{"formula": "HfNbB2", "sg": "Amm2", "xc": "r2SCAN meta-GGA", "volume [Å³/atom]": 12.1}
{"formula": "Ba18Sr35CdO54", "sg": "P1", "xc": "r2SCAN meta-GGA", "volume [Å³/atom]": 18.4}
{"formula": "BaGa2SiS6", "sg": "P1", "xc": "r2SCAN meta-GGA", "volume [Å³/atom]": 23.2}
{"formula": "TiGe2O6", "sg": "P-31m", "xc": "r2SCAN meta-GGA", "volume [Å³/atom]": 9.6}
{"formula": "Pd4AgAu3", "sg": "I4/mmm", "xc": "r2SCAN meta-GGA", "volume [Å³/atom]": 16.1}
{"formula": "Y2AlVO6", "sg": "P21/c", "xc": "r2SCAN meta-GGA", "volume [Å³/atom]": 10.7}
{"formula": "Mg2CdSe3", "sg": "Cc", "xc": "r2SCAN+rVV10", "volume [Å³/atom]": 26.7}
{"formula": "Sc3Zr2In3", "sg": "Immm", "xc": "r2SCAN meta-GGA", "volume [Å³/atom]": 22.6}
{"formula": "HfNi2Rh", "sg": "P4/mmm", "xc": "r2SCAN meta-GGA", "volume [Å³/atom]": 13.5}
{"formula": "SmNbRu2", "sg": "P4/mmm", "xc": "r2SCAN meta-GGA", "volume [Å³/atom]": 18.1}
{"formula": "calcite-type InBO3", "sg": "R-3c", "xc": "r2SCANh", "volume [Å³/atom]": 10.4, "measured": "volume 10.36 Å³/atom (296 K, diffraction)"}
{"formula": "SrTl", "sg": "Pm-3m", "xc": "r2SCAN+rVV10", "volume [Å³/atom]": 32.8, "measured": "volume 32.58 Å³/atom (diffraction)"}
{"formula": "Zr26TiO54", "sg": "Fm-3m", "case": "NSP calculation", "xc": "r2SCAN meta-GGA", "volume [Å³/atom]": 10.9}
{"formula": "Cu2MgO3", "sg": "Pmmn", "xc": "r2SCAN+U", "volume [Å³/atom]": 9.9, "measured": "volume 9.94 Å³/atom (diffraction)"}
{"formula": "Nb3Zn3N", "sg": "Fd-3m", "xc": "r2SCAN+rVV10", "volume [Å³/atom]": 13.9}
{"formula": "EuGe2-type SrGe2", "xc": "rev-vdW-DF2", "volume [Å³/atom]": 25.4, "measured": "volume 25.11 Å³/atom (diffraction)"}
{"formula": "NdRhGe2", "sg": "Cmcm", "xc": "r2SCAN meta-GGA", "volume [Å³/atom]": 20.0}
{"formula": "BaCa2Ti2O7", "sg": "I4/mmm", "xc": "r2SCAN meta-GGA", "volume [Å³/atom]": 12.6}
{"formula": "Ca3NiPd", "sg": "P21/m", "xc": "r2SCAN meta-GGA", "volume [Å³/atom]": 24.9}
{"formula": "Zr3GeO8", "sg": "I-42m", "xc": "HSE06 hybrid DFT", "volume [Å³/atom]": 10.9, "measured": "volume 10.91 Å³/atom (diffraction)"}
{"formula": "Ta2V3Ru", "sg": "R-3m", "xc": "r2SCAN+rVV10", "volume [Å³/atom]": 14.9}
{"formula": "Sc2Al", "sg": "P63/mmc", "xc": "r2SCAN meta-GGA", "volume [Å³/atom]": 21.3}
{"formula": "HfNbC2", "sg": "R-3m", "xc": "r2SCAN meta-GGA", "volume [Å³/atom]": 11.8}
{"formula": "LaIrO3", "sg": "Pnma", "xc": "r2SCANh", "volume [Å³/atom]": 12.6}